According to r2SCAN+D3(BJ), WSCl4 (space group P-1) (at 2 GPa) has a volume per atom of 23.1 Å³ per atom. When WSCl4 (P-1) at ambient pressure is measured, the volume is 26.27 Å³/atom (diffraction).

According to r2SCAN, HfIn₂Zn₃ (space group P4/mmm) has a lowest ω_opt(Γ) (< 0 if imaginary) of 48.51 cm^-1.

At the r2SCAN level, NbRu₃ (space group R3̄m) shows a lattice parameter a of 5.474 Å, a unit cell dimension c of 6.708 Å, a density ρ of 11.34 g cm⁻³, a mean NN distance of 2.737 Å and an average nearest-neighbor distance around Nb (CN = 12) of 2.737 Å.

At the r2SCAN+D3(BJ) level, BiGaO₆Te (space group P312) shows a lowest ω_opt(Γ) (< 0 if imaginary) of 106.3 cm^-1, an average ε_∞ of 4.645, a long-wavelength index of refraction (isotropic average) of 2.155 and a linear birefringence (e-ray index minus o-ray index) of 0.011.

According to r2SCAN, Br₄Cl₂InLi₂Rb (space group P1̄) has a CBM effective mass of 0.80 m_e.

According to rigid-ion Morse (force field), Cu₂O₂Sr (space group I4₁/amd) (+2% [001] uniaxial strain) (remark: doubtful: it relaxed to a cell whose proportions differ from the given one's by over 8%) has an energy relative to the unstrained structure of 2.614 meV per atom and an applied uniaxial stress (σ > 0 for tension) of 2.994 GPa.

At the r2SCAN-L level, GeHf (space group Cmcm) shows a density of states within about 0.2 eV of the Fermi energy of 0.373 states/eV per atom and a total-energy difference E − E_Fm3̄m of 48.51 meV per atom.

At the LDA+SOC level, RaAgSF (space group P4/nmm) (remark: doubtful: it includes the strain energy of another functional's geometry) shows an E_form of -2.09 eV per atom.

According to PET-OMAD-S (machine-learned potential), ordered ZnS₀.₈Te₀.₂ (space group P3m1) (-3% [11̄00] uniaxial strain) has an energy relative to the unstrained structure of 4.968 meV per atom and an applied uniaxial stress (σ > 0 for tension) of -2.498 GPa.

According to r2SCAN, ordered LaYP₀.₅Sb₀.₅Bi (space group P2/m) has a volume per atom of 31.5 Å³ per atom.

According to PBEsol, AsBiCa₂K₂ (space group P4mm) has a second-order elastic constant C33 of 33.08 GPa, a second-order elastic constant C44 of 6.39 GPa, a Poisson's ratio (Voigt–Reuss–Hill average) of 0.284, a speed of sound (longitudinal, polycrystalline) of 3.146 km s⁻¹, a polycrystalline transverse sound velocity of 1.727 km s⁻¹ and a θ_D from elastic constants of 173.6 K.

According to r2SCAN+SOC, AlMnPdRu (space group F4̄3m) (remark: not the ground state) has a magnetic moment per atom of 1.04 Bohr magnetons per atom.

According to SevenNet-0 (machine-learned potential), Cs2YbCl4 (space group I4/mmm) (at 4.5 GPa) has a lowest ω_opt(Γ) (< 0 if imaginary) of 37.40 cm^-1.

At the PBEsol level, Ca₃SSe₂ (space group Immm) (remark: without LO-TO splitting) shows a maximum zone-center phonon frequency (no LO-TO splitting) of 229 cm^-1.

At the PBEsol level, Cd₂KMg₂P₃ (space group R3̄m) shows a lowest ω_opt(Γ) (< 0 if imaginary) of 52.02 cm^-1.

At the BEEF-vdW level, zircon-type LuO₄P shows a volume per atom of 11.9 Å³ per atom. As measured, it has a volume of 11.40 Å³/atom (diffraction).

At the PBEsol level, La₄Ni₃PtZn₂ (space group Cm) shows a speed of sound (longitudinal, polycrystalline) of 3.681 km s⁻¹, a polycrystalline transverse sound velocity of 1.657 km s⁻¹ and a θ_D from elastic constants of 204.2 K.

According to r2SCAN+D3(BJ), Te₂Zr (space group R3̄m) (-1% isotropic strain within the (0001) plane) has a density of states within about 0.2 eV of the Fermi energy of 0.238 states/eV per atom, an average band velocity magnitude at E_F of 4.668 10⁵ m/s, an energy relative to the unstrained structure of 1.866 meV per atom and an average in-plane stress (σ_xx + σ_yy)/2 (tensile > 0) of -0.840 GPa.

At the GAM level, CoSi₂Zr₂ (space group C2/m) (-3% [100] uniaxial strain) shows a density of states within about 0.2 eV of the Fermi energy of 0.634 states/eV per atom, an energy relative to the unstrained structure of 12.34 meV per atom and an applied uniaxial stress (σ > 0 for tension) of -8.617 GPa.

At the PBEsol level, AgMg₂Pd (space group P4/mmm) shows a second-order elastic constant C33 of 96.77 GPa, a second-order elastic constant C44 of 58.91 GPa, a Poisson's ratio (Voigt–Reuss–Hill average) of 0.339, a speed of sound (longitudinal, polycrystalline) of 4.400 km s⁻¹, a polycrystalline transverse sound velocity of 2.173 km s⁻¹ and a θ_D from elastic constants of 284.6 K.

At the PBEsol level, C₂GaNiV₄ (space group P6̄m2) shows a density of states within about 0.2 eV of the Fermi energy of 0.632 states/eV per atom, a polycrystalline shear modulus in the Voigt-Reuss-Hill approximation of 117.0 GPa, a VRH Young's modulus of 296.3 GPa, a second-order elastic constant C11 of 374.0 GPa, a second-order elastic constant C12 of 125.7 GPa and a second-order elastic constant C13 of 134.3 GPa.

At the LDA level, S₄Se₂Sn₃ (space group C2/m) (remark: doubtful) shows a CBM effective mass of 0.30 m_e.

According to PBEsol, Cr3Si-type GeV₃ (+2.4% shear, axes [001] and [110]) has a density of states within about 0.2 eV of the Fermi energy of 1.510 states/eV per atom, an energy relative to the unstrained structure of 0.517 meV per atom and a tangential stress of 1.046 GPa.

At the HSE06 level, ordered LiGaSe₀.₅Te₁.₅ (space group C2) (remark: doubtful) shows a CBM effective mass of 0.26 m_e.